DFT results

formula & system & expt. & method & calculated band gap [eV] \\
\hline
RbOs2O6 beta-pyrochlore & +3% uniaxial strain along [001], other dimensions held & unstrained RbOs2O6 (Fd-3m): band gap 0 eV (a metal, no gap) & PBE & 0.00 \\